Simulation summary

trigonal AuNi2InSb (space group P3m1) by DFT-HSE06 -> calculated band gap 0.00 eV
orthorhombic CH4N2O (space group Pnma) by rVV10 -> calculated band gap 4.89 eV
monoclinic In2O3 (space group C2/m), -3% biaxial strain parallel to (001) by DFT-HSE06 -> calculated band gap 2.31 eV [expt.: unstrained In2O3 (cubic, Ia-3): band gap = 2.6 eV (indirect, forbidden)]
triclinic C13H12N2O2 (space group P-1), +2.4% equibiaxial strain in (001), other strain components zero by r2SCAN+D3(BJ) -> calculated band gap 2.56 eV
La5Cd2Sn (space group I4/mcm), -2.4% biaxial strain in the (001) plane by WC -> calculated band gap 0.00 eV
C5H8F4N2O (space group C2/c), at 2 GPa by r2SCAN+D3(BJ) -> calculated band gap 4.84 eV
Sn3Ge3Se5Te (space group P4mm), +1.6% biaxial strain in the (001) plane by AM05 -> calculated band gap 0.18 eV
tetragonal Ba2CuO2F2 (space group I4/mmm), P = 8 GPa by DFT-PBEsol -> calculated band gap 0.00 eV
tetragonal Sc2CoAl4Ge2 (space group I4/mmm) by AM05 -> calculated band gap 0.00 eV
orthorhombic BeSiN2 (space group Pna21) by HSE06@PBE -> calculated band gap 6.56 eV
orthorhombic Cs2ZnSi (space group Cmcm), -3% biaxial strain parallel to (001) by DFT-PBEsol -> calculated band gap 0.54 eV
monoclinic TiPtRu2 (space group P21/m) by BEEF-vdW -> calculated band gap 0.00 eV
trigonal LaAgSeSO8 (space group P3m1), -2.4% biaxial strain parallel to (0001) by DFT-HSE06 -> calculated band gap 4.90 eV
cubic Ta15Ru (space group Pm-3m), P = 5 GPa by SCAN+rVV10 -> calculated band gap 0.00 eV
Cu2TeSe6 (space group P-31m) by PBEsol+DMFT -> calculated band gap 0.00 eV
monoclinic Sr2MgBr6 (space group C2/m) by HSE06+D3(BJ) -> calculated band gap 4.51 eV
orthorhombic Sc3Pt2Ga (space group Immm) by DFT-PBEsol -> calculated band gap 0.00 eV
SrNb2O6 (space group P-31m), -0.8% biaxial strain in the (0001) plane by DD-r2SCANH -> calculated band gap 6.32 eV [expt.: unstrained SrNb2O6 (P21/c): band gap = 4.18 eV (powder, UV-vis diffuse reflectance absorption edge)]
trigonal VTi2Si3C6 (space group P3m1), +1% [11-20] uniaxial strain by DFT (LDA) -> calculated band gap 0.00 eV
tetragonal LaRu2Zn2C (space group P4/mmm) by DFT-HSE06 -> calculated band gap 0.00 eV
monoclinic Nb2Hf2S7Te (space group Pm) by rVV10 -> calculated band gap 0.00 eV
cubic TaNi (space group Pm-3m) by HISS -> calculated band gap 0.00 eV
tetragonal TaTiRu2 (space group P4/mmm) by DFT (LDA) -> calculated band gap 0.00 eV
cubic HfSiO4 (space group F-43m), +1.2% [110] uniaxial strain by DFT-HSE06 -> calculated band gap 6.27 eV [expt.: unstrained HfSiO4 (amorphous): band gap = 6.0 eV]
Si2CGe (space group Cmm2), +1% uniaxial strain along [001] by DFT-PBEsol -> calculated band gap 0.00 eV
trigonal PdNi2InSb (space group P3m1) by mBEEF -> calculated band gap 0.00 eV
rhombohedral Ca4As2HBr (space group R-3m), ordering with R-3m symmetry, 40% of pairs unlike by DFT-HSE06 -> calculated band gap 2.13 eV
orthorhombic ZrO2 (space group Pbcn) by WC -> calculated band gap 4.27 eV [expt.: ZrO2 (phase not stated): band gap = 5.8 eV (gate oxide)]
orthorhombic Ba2HgSbBi (space group Cmc21), +0.75% biaxial strain parallel to (001) by DFT-HSE06 -> calculated band gap 0.26 eV
tetragonal Zr3MnPd4 (space group P4/mmm) by DFT-PBEsol -> calculated band gap 0.00 eV
orthorhombic BS (space group Fmm2), lattice parameters set to BSe values by HSE06+D3 -> calculated band gap 2.56 eV [expt.: unstrained BS (rhombohedral layered r-BS, R-3m): band gap = 3.1 eV (powder, 300 K, UV-visible absorption spectroscopy)]
cubic Sc5AgS8 (space group F-43m), -1% biaxial strain parallel to (111) by DFT-r2SCAN -> calculated band gap 1.66 eV